Compound & Symmetry & Case & experiment & Method & Remark & Result \\
\hline
InGaPSb & Pmmm & - & - & RPA@r2SCAN & doubtful: it includes the strain energy of another functional's geometry & formation energy 0.27 eV/atom \\
YZrTiNi$_{9}$ & R3m & +1% biaxial strain in the (0001) plane & - & SevenNet-0 (machine-learned potential) & - & volume 13.5 Å3/atom \\
Zr$_{2}$TiS$_{3}$Se$_{3}$ & R3 & +1% uniaxial strain along [11-20], other dimensions held & - & r2SCAN+D3(BJ) & - & theoretical band gap E$_{g}$ 0.54 eV \\
Zr7TiSi8 & Cm & - & - & TM & - & density of states N(E) averaged over approximately E$_{F}$ ± 0.4 eV 0.328 states/eV per atom \\
Zr2MnZn & P4/mmm & at 7.5 GPa & - & DFT-LDA & - & density of states N(E) averaged over approximately E$_{F}$ ± 0.2 eV 0.700 states/eV per atom; avg. Fermi velocity v$_{F}$ 3.868 10⁵ m/s \\
Ru$_{3}$Pt$_{2}$Ag & Cm & - & - & DFT (PBEsol) & - & formation energy 0.17 eV/atom \\
CaInAlSe$_{4}$ & I$\bar{4}$ & +1% biaxial strain in the (100) plane & - & OFR2 & - & theoretical smallest valence-to-conduction band gap at the same k-point 2.643 eV \\
CoRhAu & P4/nmm & - & - & rMS-RPBEl & doubtful: it includes the strain energy of another functional's geometry & formation energy 0.10 eV/atom \\
PdAgSb4 & P4/mmm & - & - & SevenNet-l3i5 (machine-learned potential) & without LO-TO splitting & top zone-centre optical mode 113 1/cm \\
Ce$_{2}$GeCl$_{2}$ & P$\bar{3}$m1 & at 6 GPa & - & MS1 & - & theoretical band gap E$_{g}$ 0.00 eV \\
MnPtCuAl & F-43m & spins up-up-down-down & - & DFT (PBEsol) & doubtful & energy difference ΔE with respect to the FM-initialised solution 73.86 meV per Mn atom \\
C$_{8}$H$_{8}$N$_{2}$O$_{2}$ & C2/c & at 3 GPa & - & HSE06+D3 & doubtful & m$_{h}$* (harmonic average over directions) 2.648 mₑ \\
ordered La$_{2}$Si$_{0.5}$Ge$_{0.5}$Br$_{2}$ & P2/m & +3.6% shear strain between [100] and [010] & - & HSE06+D3 & - & theoretical band gap E$_{g}$ 0.60 eV \\
CsCl-type TiAl & - & - & TiAl (P4/mmm): formation enthalpy -74.5 kJ/mol & r2SCAN-L & - & formation energy -0.30 eV/atom \\
Cu2CdGeTe4 & P1 & - & - & MACE-MPA-0 (machine-learned potential) & - & formation energy -0.16 eV/atom \\
CoZr$_{4}$N$_{5}$ & I4/m & - & - & HSE06 hybrid DFT & not the ground state & volume 11.6 Å3/atom \\
rocksalt HfN & Fm$\bar{3}$m & -1.2% uniaxial strain along [111] & unstrained HfN (Fm-3m): volume 11.53 Å³/atom (diffraction) & revTPSS & - & volume 11.4 Å3/atom \\
Au$_{2}$HgSiSSe$_{3}$ & Cm & - & - & GW (G0W0@PBEsol) & - & theoretical smallest valence-to-conduction band gap at the same k-point 1.011 eV \\
BaAg$_{2}$SiS$_{3}$Se & Cmm2 & - & - & MACE-MPA-0 (machine-learned potential) & - & formation energy -0.86 eV/atom \\
MnPd$_{5}$As & P4/mmm & spins parallel & - & r2SCAN meta-GGA & - & volume 15.6 Å3/atom \\
alpha-O & C2/m & started as C2/c & - & HSE06+D3 & - & largest local magnetic moment (spin contribution) 0.830 μB; E − E(C2/m) -1.89 meV atom⁻¹ \\
RuBi$_{2}$AlO$_{6}$ & R$\bar{3}$ & - & - & r2SCAN meta-GGA & - & formation energy -1.63 eV/atom \\
MgFe2O4 & Fd-3m & - & - & DFT (PBEsol) & not the ground state; doubtful & density of states N(E) averaged over approximately E$_{F}$ ± 0.4 eV 0.831 states/eV per atom; degree of spin polarisation around E$_{F}$ -9.94 % \\
Sc$_{6}$AlGaO & P4/nmm & - & - & DFT (PBEsol) & - & bulk modulus 86 GPa \\
Cs$_{2}$AuBi & Cmcm & +3% biaxial strain in the (001) plane, other dimensions held & - & DFT (PBEsol) & - & strain energy 7.133 meV atom⁻¹; mean in-plane stress σ$_{∥}$ (positive = tensile) 0.842 GPa \\
Ni7Ge & Fm-3m & - & - & PBEsol+DMFT & - & highest long-lived on-site d-electron moment in the paramagnetic (PM) phase 0.283 μB; largest instantaneous d-shell magnetic moment 1.044 μB; quasiparticle mass renormalisation 1.960 \\
CrPtF$_{6}$ & P$\bar{1}$ & no spin & - & r2SCAN meta-GGA & doubtful: it includes the strain energy of another functional's geometry & ΔE vs. ferromagnetic start 2268 meV per Cr atom \\
MgPd5AlGa & I4mm & - & - & DFT-LDA & doubtful: it includes the strain energy of another functional's geometry & formation energy -0.71 eV/atom \\
Sn$_{6}$H$_{16}$O$_{4}$P$_{2}$ & P$\bar{1}$ & +0.75% biaxial strain in the (100) plane & - & rVV10 & doubtful: it relaxed to a cell whose proportions differ from the given one's by over 8% & theoretical smallest valence-to-conduction band gap at the same k-point 2.076 eV \\
Li$_{4}$SnS$_{4}$ & I$\bar{4}$2m & - & - & DFT (PBEsol) & without LO-TO splitting & top zone-centre optical mode 394 1/cm \\
Co$_{7}$RhNi$_{2}$ & P3m1 & - & - & r2SCAN meta-GGA & - & total magnetic moment per atom 1.47 μB per atom \\
Ta$_{5}$Se$_{4}$ & I4/m & - & - & GAM & - & theoretical band gap E$_{g}$ 0.00 eV \\